Simulation summary

At the rev-vdW-DF2 level, a 2D form of BiI3-type FeCl₃ (3L) (remark: not the ground state) shows a maximum atom-resolved spin moment of 3.840 μ_B.
At the LAK level, a neutral zirconium vacancy defect (Vac_Zr) in C15 ZrMo₂ (24-site supercell, μ_Zr at the Zr-rich limit) (remark: doubtful: it includes the strain energy of another functional's geometry) shows a defect formation energy of 5.56 eV.
Experimentally, WS2 (R3m) has an ionisation energy of 5.74 eV (film, 1 layer). According to rVV10, a 2D form of hexagonal WS₂ (space group No. 194) (2L) has an IP of 5.39 eV.
At the r²SCAN level, orthorhombic TiPN₃ (space group No. 38) shows a bulk modulus B0 of 190 GPa.
According to HSEsol, the trigonal AgCuCl₂(112̄0) surface (space group No. 156) (film 7.9 angstroms in thickness) has a calculated VBM–CBM gap of 2.87 eV.
According to GGA-PBE, a neutral O interstitial in HfTiC2 (space group R-3m) (28-atom cell) has a DOS near EF (about ±0.4 eV) of 0.172 states/eV per atom.
According to GGA-PBE, the (0001) surface of TaGeSi (space group P3212) (4.4 Å film) has a work function Φ of 4.43 eV.
According to PET-MAD-S 1.6 (machine-learned potential), neutral antisite hafnium on the titanium sublattice (Hf_Ti) in monoclinic ordered Hf₀.₅Ti₀.₅S₂ (space group No. 7) (24-atom supercell, elemental reference states) has a defect formation energy of -1.08 eV.
At the RPBE level, Ta5NbC6 (space group P2/m) shows a DOS near EF (about ±0.4 eV) of 0.325 states/eV per atom.
At the rev-vdW-DF2 level, neutral antisite selenium on the tellurium sublattice (Se_Te) (site 4 of 7) in monoclinic ordered WSe₀.₂₅Te₁.₇₅ (space group No. 6) (supercell size: 24 atoms) shows a mean outward NN displacement Δr around the defect of -0.044 Å and a maximum host-atom displacement Δr_max of 0.060 Å.
According to GGA-PBEsol, the orthorhombic ordered Hf₀.₅Ti₀.₅Si₂(010) surface (space group No. 38) (film 3.6 angstroms in thickness) has a DOS near EF (about ±0.2 eV) of 0.926 states/eV per atom.
At the TPSS level, hexagonal Y₄AsPSe₃ (space group No. 187) shows a formation energy of -1.50 eV per atom.
At the MS2 level, a 2D form of monoclinic ordered W₀.₅Mo₀.₅S₂ (space group No. 8) (1-layer slab) shows an electron affinity of 4.16 eV.
At the LDA level, the monoclinic ZrTiGeSi₃(100) surface (space group No. 5) (film 8.7 angstroms in thickness) (remark: doubtful: it includes the strain energy of another functional's geometry) shows an E_surf of 1.78 J/m².
According to SevenNet-l3i5 (machine-learned potential), rhombohedral MgSnAs₂ (space group No. 160) has a bulk modulus B0 of 43 GPa.
In experiments on AlN (wurtzite, P63mc), the electron affinity is 1.9 eV (298 K). According to HSE06@PBE, the (110) surface of AlN (space group F-43m) (6.2 Å film) has an electron affinity of 2.93 eV.